compound  symmetry  case  functional  remark  result  experiment
HfB₂  #164  Er_Hf defect, 1 in 18  HISS  -  D(E) averaged from about 0.4 eV below to about 0.4 eV above E_F 0.099 states/eV per atom; spin polarisation near the Fermi level -43.15 %; net magnetic moment of the simulation cell (spin only) 2.54 Bohr magnetons; maximum local spin moment 2.678 Bohr magnetons  -
MnGaGe  P4/nmm  Re substituting for Ge, 1 in 8  r2SCAN  -  ΔE_sub 1.2 eV  -
Cs₂HfCl₄Br₂  #12  (1 0 0) face, 6.4 Å film  TM  -  electron affinity χ 2.2 eV  -
CdHg2S3  Cm  neutral Hg-on-Cd antisite, 30-atom cell, from the pure elements  HSE06  doubtful: it includes the strain energy of another functional's geometry  formation enthalpy 1.1 eV  -
Ti₂Fe₃Ge₂  #160  -  r2SCAN  -  a-axis lattice constant 4.077 Å; unit-cell edge length c 19.55 Å  -
MgSnSi2O7  C2  Ga substituting for Si, 1 in 6  PBEsol  -  ΔE_sub 5.4 eV  -
CaTl₂Br₄  #12  (1 0 0) face, 18.3 Å film  LDA  -  electron affinity χ 3.2 eV  -
GeFCl  #1  Geᵢ⁰ defect, 36-atom cell, from the pure elements  rVV10  -  formation enthalpy 1.6 eV  -
Cs₄In₂S₅  #2  K_Cs defect (4-fold site), 1 in 16  LC-ωPBE+SOC  -  computed width of the largest electronic gap close to E_F 8.337 eV; computed electronic gap between occupied and empty levels 8.337 eV  -
PtPd₂Te₃Se₃  #156  -  PET-OMat-S (machine-learned potential)  -  polycrystalline shear modulus in the Voigt-Reuss-Hill approximation 25.37 GPa; Young's modulus (Voigt–Reuss–Hill average) 65.83 GPa; second-order elastic constant C11 124.9 GPa; second-order elastic constant C12 47.23 GPa; second-order elastic constant C13 33.64 GPa; second-order elastic constant C33 55.22 GPa  -
Pb₂CdSe₃  #164  Vac_Se⁰ defect (next to 6 Pb), 24-atom cell, from the pure elements  PBEsol  -  formation enthalpy 2.1 eV  -
Hf₂Pt₂Se₅Te₃  #6  Vac_Pt⁰ defect (next to 3 Se and 3 Te), 24-atom cell  r2SCAN+D3(BJ)  -  mean outward relaxation of the nearest neighbours around the defect -0.167 Å; max. displacement of host atoms 0.831 Å  -
Ti₂ZnN MAX phase  -  Au_Ti defect, 25% Au  SOGGA  -  D(E) averaged from about 0.4 eV below to about 0.4 eV above E_F 0.371 states/eV per atom  -
rutile RuO₂  -  -  SCAN+rVV10  -  computed band gap E_g 0.0 eV  band gap 0 eV (a metal, no gap)
HfPt₂S₃Se₃  -  ultrathin sheet  TM  doubtful  electron affinity χ 4.8 eV  -
Ba2VN3  Cmce  Ge substituting for N (site 2 of 3), 1 in 12  LDA  doubtful: the moment doesn't fit the electron count, so bands are partly filled on this k-mesh  net magnetic moment of the simulation cell (spin only) 0.658 Bohr magnetons; maximum local spin moment 0.090 Bohr magnetons  -
Y2Au3Ga4Al  C222  Zr substituting for Y, 1 in 6  PBEsol  -  D(E) averaged from about 0.4 eV below to about 0.4 eV above E_F 0.365 states/eV per atom  -
Na₃BrI₂  #139  (1 1 0) face, 9.4 Å film  PBEsol  -  E_surf 0.1 J/m2  -
TiNbO₄  -  film, in (110) orientation,, about 7 Å thick ({100} on the underlying tetragonal axes)  PBEsol  -  D(E) averaged from about 0.2 eV below to about 0.2 eV above E_F 0.316 states/eV per atom  -
Pd₆Au₅Al  #71  (0 0 1) face, 18.7 Å film  BEEF-vdW  doubtful: it includes the strain energy of another functional's geometry  E_surf 1.0 J/m2  -
Sr₂Rh₄Sn₃Bi  #115  -  r2SCAN  -  a-axis lattice constant 4.614 Å; unit-cell edge length c 10.65 Å  -
CsCaMnCl₆  #5  -  evGW@r2SCAN  doubtful  computed width of the largest electronic gap close to E_F 4.468 eV  -
SrAg₂InGa  #44  (0 1 0) face, 6.7 Å film  PBEsol  -  computed band gap E_g 0.0 eV  -
BaGa₂Al₄  #65  (1 0 0) face, 9.0 Å film  vdW-DF2  -  electron work function 3.4 eV  -
SrPdAuAs₂  #129  (1 0 0) face, 8.9 Å film  LDA  -  D(E) averaged from about 0.2 eV below to about 0.2 eV above E_F 0.416 states/eV per atom  -
Rh₃Sn₄  -  film, in (100) orientation,, about 12 Å thick, with Co for the outermost Rh  HSE06  doubtful  electron work function 4.0 eV  -
MgLaPd2  R-3m  (11-20) surface, 9.0 Å film  PBEsol  -  D(E) averaged from about 0.2 eV below to about 0.2 eV above E_F 0.604 states/eV per atom  -
CdZn3Se2Te2  P3m1  (11-20) surface, 4.2 Å film  HISS  doubtful: it includes the strain energy of another functional's geometry  E_surf 0.2 J/m2  -
TaNbVW  #216  (1 1 0) face, 6.7 Å film  PBEsol  -  E_surf 2.8 J/m2  -
KLiS  #194  -  HSE06  -  a-axis lattice constant 4.182 Å; unit-cell edge length c 9.025 Å; crystal density 1.898 g/cm³; avg. NN distance r_NN 2.711 Å; minimum atomic pair distance r_min 2.414 Å  -
YSc₂GaO  #63  -  LDA  -  D(E) averaged from about 0.4 eV below to about 0.4 eV above E_F 0.777 states/eV per atom  -
Ag₆Cu  #148  (10-11) face, 14.2 Å film  r2SCAN  -  electron work function 4.1 eV  -